When Ru2PtAg (space group #156) (ε_biax = +1.5% in the (0001) plane) is calculated with PET-MAD-S 1.6 (machine-learned potential), the V/N is 15 Å3/atom.

We ran PET-MAD-S 1.6 (machine-learned potential) on BiGaN2 (space group #123) and found that its V/N is 14 Å3/atom.

We ran DFT-PBE on In3Ga3Al2N8 (space group #8) (ε_biax = +3% in the (100) plane) and found that its V/N is 14 Å3/atom.

We ran PET-OMat-S (machine-learned potential) on CsAlO2 (space group #227) (ε_biax = +1% in the (001) plane) and found that its V/N is 17 Å3/atom. As measured, unstrained CsAlO2 (Fd-3m) has a volume of 16.60 Å³/atom (diffraction).

We ran r2SCAN+D3(BJ) on InSb and found that its V/N is 35 Å3/atom. Measurements on it find a volume of 33.98 Å³/atom (diffraction).

We ran rigid-ion Morse (force field) on SnSi2O6 (space group C2) (-1% uniaxial strain along [001]) and found that its V/N is 15 Å3/atom.

When ZrSi5N8 (space group #82) (ε_biax = -1.5% in the (001) plane) is calculated with GFN1-xTB (tight binding), the V/N is 11 Å3/atom.

We ran DFT-PBE on PdNiGaAg (space group #8) and found that its V/N is 15 Å3/atom.

We ran PBE+U on Zn2VP2O9 (space group I4cm) and found that its V/N is 13 Å3/atom. In experiments on it, the volume is 12.85 Å³/atom (293 K, diffraction).

We ran DFT-PBE on ordered Cd0.5Zn0.5Te (space group #156) (+1.5% uniaxial strain parallel to [11-20]) and found that its V/N is 33 Å3/atom.

When ordered In0.5Al0.5P (space group #115) (+0.8% uniaxial strain parallel to [001]) is calculated with GFN1-xTB (tight binding), the V/N is 24 Å3/atom.

When Ga4Al3N4P3 (space group #8) is calculated with MACE-MPA-0 (machine-learned potential), the V/N is 15 Å3/atom.